{"compound": "Pd2GeBi", "space_group": "Cm", "method": "GGA-PBE", "electronic density of states near the Fermi level (within about 0.2 eV) [states/eV per atom]": 0.353}
{"compound": "rhombohedral Al7P3As2Sb2", "space_group": "R3m", "method": "WC", "direction-averaged hole mass m_h (harmonic mean) [mₑ]": 0.262}
{"compound": "tetragonal ordered GaP0.4As0.6", "space_group": "I-4m2", "system": "-2.4% equibiaxial strain in (001), other strain components zero", "method": "GGA-PBE", "electron effective mass m* [mₑ]": 0.06}
{"compound": "hexagonal Na3Cl2I", "space_group": "P-6m2", "method": "optB88-vdW", "electron effective mass m* [mₑ]": 0.39}
{"compound": "monoclinic tungsten trioxide", "space_group": "P21/c", "method": "GGA-PBE", "mean atomic volume [Å³/atom]": 14, "experimental value": "volume = 13.24 Å³/atom (diffraction)"}
{"compound": "hexagonal Gd3CuSnS7", "space_group": "P63", "method": "PBE+U", "formation energy [eV atom⁻¹]": -1.7}
{"compound": "orthorhombic AuAg2In2", "space_group": "Aea2", "system": "pressurized to 8 GPa", "method": "GGA-PBEsol", "mean atomic volume [Å³/atom]": 19}
{"compound": "monoclinic TaV2ReS8", "space_group": "P2/m", "method": "optB88-vdW", "formation energy [eV atom⁻¹]": -1.0}
{"compound": "trigonal CoNi3Cu2Sn6", "space_group": "P-3m1", "method": "r²SCAN", "mean atomic volume [Å³/atom]": 17}
{"compound": "tetragonal TaNbSe5", "space_group": "I4mm", "method": "GGA-PBEsol", "formation energy [eV atom⁻¹]": -0.2}
{"compound": "tetragonal NaMgAs", "space_group": "P4/nmm", "system": "(001)-plane biaxial strain: -2.25%", "method": "GW (G0W0@PBE)", "calculated energy band gap [eV]": 1.8}
{"compound": "Hf2Zr3S7Se3", "space_group": "P3m1", "system": "+3% biaxial strain in the (0001) plane, other dimensions held", "method": "rev-vdW-DF2", "mean NN distance [Å]": 2.607, "distance from selenium to the closest atom in its first coordination shell [Å]": 2.701, "distance from Se to its farthest first-shell neighbor [Å]": 2.719}
{"compound": "Cd2Pb2S3Se", "space_group": "P3m1", "method": "rev-vdW-DF2", "direction-averaged hole mass m_h (harmonic mean) [mₑ]": 0.895}
{"compound": "Mn2AlNbS6", "space_group": "R3", "method": "LAK", "electronic density of states near the Fermi level (within about 0.2 eV) [states/eV per atom]": 0.549, "DOS spin polarization near E_F [%]": 44.55, "maximum atom-resolved spin moment [μ_B]": 4.197}
{"compound": "trigonal B3PAsSb", "space_group": "P3m1", "method": "GGA-PBEsol", "transverse acoustic velocity v_T in polycrystalline form [km s⁻¹]": 4.770, "θ_D from elastic constants [K]": 643.1}
{"compound": "orthorhombic RuNbO4", "space_group": "Cmmm", "method": "revPBE", "net magnetization [μB/atom]": 0.1}
{"compound": "cubic La2ScAlO6", "space_group": "Fm-3m", "system": "constrained to the La2FeAlO6 lattice", "method": "SCAN", "calculated energy band gap [eV]": 3.9}
{"compound": "orthorhombic ordered Sn0.25Ge0.5Si0.25O2", "space_group": "Pmmm", "method": "r²SCAN", "calculated energy band gap [eV]": 2.5}
{"compound": "Sn5S3Se2", "space_group": "Imm2", "system": "on the lattice of Pb5S3Se2", "method": "GGA-PBE", "remark": "doubtful: the gap is so narrow that the bands may be inverted", "electron effective mass m* [mₑ]": 0.15}
{"compound": "rhombohedral TaTe2 (tantalum ditelluride)", "space_group": "R-3m", "method": "r2SCAN+rVV10", "mean atomic volume [Å³/atom]": 28, "experimental value": "TaTe2 (C2/m): volume = 26.32 Å³/atom (diffraction)"}
{"compound": "rhombohedral WCu", "space_group": "R-3m", "method": "EAM (force field)", "mean atomic volume [Å³/atom]": 15}
{"compound": "orthorhombic Pb3HfTi2O9", "space_group": "Cmmm", "system": "pressurized to 8 GPa", "method": "GGA-PBEsol", "direction-averaged hole mass m_h (harmonic mean) [mₑ]": 0.420}
{"compound": "tetragonal ordered Ba0.5Sr0.5TiO3", "space_group": "P4/mmm", "system": "+3% equibiaxial strain in (001), other strain components zero", "method": "GGA-PBE", "remark": "doubtful", "direction-averaged hole mass m_h (harmonic mean) [mₑ]": 1.224}
{"compound": "monoclinic ordered Cd0.25Zn0.75Se", "space_group": "Pm", "method": "SevenNet-0 (machine-learned potential)", "mean atomic volume [Å³/atom]": 25}
{"compound": "cubic Mn (manganese)", "space_group": "Fm-3m", "system": "pressurized to 6 GPa", "method": "MEAM (force field)", "mean atomic volume [Å³/atom]": 12, "experimental value": "Mn (I-43m) at ambient pressure: volume = 12.21 Å³/atom (298 K, diffraction)"}
{"compound": "orthorhombic SrRuO3 (SRO)", "space_group": "Pnma", "method": "r²SCAN", "mean atomic volume [Å³/atom]": 12, "experimental value": "volume = 12.08 Å³/atom (diffraction)"}
{"compound": "K2VCrF8", "space_group": "P2/c", "method": "PBE+U", "net magnetization [μB/atom]": 0.4}
{"compound": "YGaAl2N4", "space_group": "P3m1", "system": "on the lattice of ScGaAl2N4", "method": "MACE-MPA-0 (machine-learned potential)", "lowest optical-branch frequency at the BZ center (negative for an imaginary mode) [1/cm]": 39.95}
{"compound": "Ga3AsSb2", "space_group": "I-4m2", "method": "GGA-PBEsol", "mean atomic volume [Å³/atom]": 26}
{"compound": "monoclinic ScIn3O6", "space_group": "Cm", "method": "GGA-PBE", "formation energy [eV atom⁻¹]": -2.0}
{"compound": "rock-salt lanthanum monoselenide", "space_group": "Fm-3m", "method": "GGA-PBEsol", "mean atomic volume [Å³/atom]": 27, "experimental value": "volume = 27.65 Å³/atom (diffraction)"}
{"compound": "full-Heusler Co2FeSi", "method": "RPBE", "net magnetization [μB/atom]": 1.4, "experimental value": "saturation moment per atom = 1.492 μB (L2_1 Heusler, 5 K, SQUID magnetometry)"}